Simulation summary

[r2SCAN+U] BaLi₂Mg₆O₂₀Ti₆ in R3̄: formation enthalpy = -3.12 eV per atom
[r²SCAN] (011̄2) AlBa₂NbO₆ surface in R3̄m: E_surf = 1.01 J/m²
[r²SCAN] (110) Ce₃Ni₃Sb₄ surface in I4̄3d (remark: on (110), next to Ce and Ni): r2SCAN energy of CH₄ fragments coadsorbed on neighboring sites = 0.25 eV
[the study of doping limits (r2SCAN, against HSE06's band edges)] F₂SeSr₂ in P3̄m1: E_pin(p-type) − E_VBM = -0.11 eV, n-type Fermi-level pinning position below the conduction band edge = 0.19 eV
[r²SCAN] Ir₉ThY₂ in R3̄m: shear elastic modulus = 70 GPa, Young's modulus = 191 GPa
[r2SCAN+rVV10] Al₂Hg₃Li₂Mg₂S₉ in Cm: formation enthalpy = -1.06 eV per atom
[r2SCAN+U+rVV10] Na2Li3Fe5O10 in Pmmn, (100) surface: E_surf = 0.70 J/m²
[PBEsol ΔSCF, scaled to measurement] orthorhombic F₄GdK: estimated E_abs (Ce³⁺, lowest 4f→5d) = 4.97 eV
[the study of doping limits (r2SCAN+rVV10, against HSE06's band edges)] AgK₂S₃Sb in P2₁3: E_pin(p-type) − E_VBM = 0.64 eV, n-type Fermi-level pinning position below the conduction band edge = 1.20 eV
[r²SCAN] C₃TaW₂ in P6₃/mmc: formation enthalpy = -0.24 eV per atom
[PBEsol] (310) A15 SbV₃ surface: E_surf = 2.41 J/m²
[r2SCAN+rVV10] Cd₁₁Hg₆S₁₂Se₆Sn in P1: theoretical density = 5.97 g cm⁻³, energy above the lowest-energy combination of other phases = 54 meV atom⁻¹, crystal binding energy relative to isolated atoms = 2.64 eV per atom
[r²SCAN] GdHO in F-43m, (111) surface (remark: may be polar): E_surf = 1.11 J/m²
[r2SCAN+D4] BiCdClO₂ in P2₁/m: theoretical density = 6.91 g cm⁻³, energy above the lowest-energy combination of other phases = -17 meV atom⁻¹
[r²SCAN] C₆Ca₂Pd in P6̄m2: elongation of the equilibrium crystal habit = 1, degree of flatness of the equilibrium particle shape = 3.25, area fraction of the dominant facet family in the Wulff shape = 50 %, mean specific surface energy of the Wulff polyhedron = 0.71 J/m², formation energy at a particle size of 5 nm = -0.055 eV per atom, sphericity Ψ of the equilibrium particle shape = 0.74
[r²SCAN] Zr2TaW2C5 in P3m1: formation enthalpy = -0.52 eV per atom
[r²SCAN] (001) GaPt₂Si surface in P2₁/m: E_surf = 1.43 J/m²
[the study of adsorption in HSE06 (starting from r2SCAN's structures)] (109) Ag₆Al₂Ta surface in I4/mmm: oxygen adsorption energy calculated with the HSE06 hybrid functional = -1.76 eV
[the study of a defect (r2SCAN, against HSE06's band edges)] La₂O₉Pd₃ in I23, O-site N: defect formation energy E_f (E_F at midgap, most favorable chemical potentials) = 3.76 eV
[r²SCAN] Al₃F₁₁ in C2/c: magnetic moment = 0.00 μ_B/atom
[RPBE] (114) Cu₁₂Ga₃Ni surface in P4/mmm (remark: on (114), nearest to Ni): DFT-RPBE H₂ dissociation barrier starting from the gas-phase molecule = 0.22 eV
[r²SCAN] Ag20Bi3TcOF31 in Cm: average volume per atom = 14.7 A^3/atom
[r²SCAN] Sc6Cu23 in Fm-3m: shear elastic modulus = 44 GPa, Young's modulus = 118 GPa
[r²SCAN] Ca₂Os₃Rh in P6₃/mmc: theoretical density = 11.77 g cm⁻³, energy above the lowest-energy combination of other phases = 84 meV atom⁻¹, crystal binding energy relative to isolated atoms = 5.71 eV per atom, DOS at the Fermi level = 0.86 per eV per atom